crystal & symmetry & case & theory & theoretical lowest direct bandgap [eV] & measured \\
\hline
RbNa2Bi & No. 225 & - & hybrid DFT (HSE06) & 0.556 & - \\
alpha-CsReO4 & I41/amd & at 4 GPa & r2SCAN0 & 6.731 & - \\
Nb2MoO8 & No. 35 & in the unit cell of V2MoO8 & PBEsol+U & 1.773 & - \\
MgGa2Se2S2 & C2 & - & DFT (PBEsol) & 1.541 & - \\
alpha-BaCu2Se2 & - & (001) in-plane biaxial strain of -1.2% & DFT (PBEsol) & 0.537 & unstrained BaCu2Se2 (Pnma): band gap 1.63 eV (diffuse reflectance) \\
Ga8TeSe4S3 & No. 156 & (0001) in-plane biaxial strain of -1.6% & evGW0@r2SCAN & 1.543 & - \\
RbZnAuTe2 & No. 67 & (010) in-plane biaxial strain of -1.2% & DFT (PBEsol) & 1.328 & - \\
BaSrTl4Te4 & No. 10 & - & revM06 & 3.202 & - \\
C6H4BCl3N2Se & No. 12 & - & DD-r2SCANH & 3.658 & - \\
ZnBe4SeTe4 & Imm2 & - & hybrid DFT (HSE06) & 2.479 & - \\
Y4C3 & No. 220 & under 4.5 GPa pressure & WC & 0.272 & - \\
YLuAl2O6 & No. 164 & uniaxially strained by +1% along [1-100] & hybrid DFT (HSE06) & 5.670 & - \\
FrAgSnCl2F4 & No. 5 & (001) in-plane biaxial strain of +1.6% & DFT (r2SCAN) & 3.080 & - \\
SnC & No. 186 & uniaxially strained by +0.8% along [11-20] & DFT (LDA) & 0.930 & - \\
anatase TiO2 & - & (001) in-plane biaxial strain of -3% & PBE0 & 5.078 & unstrained TiO2 (anatase, I41/amd): smallest direct gap 3.5 eV \\
Y3LuSc2O9 & No. 156 & - & DD-PBE0 & 5.952 & - \\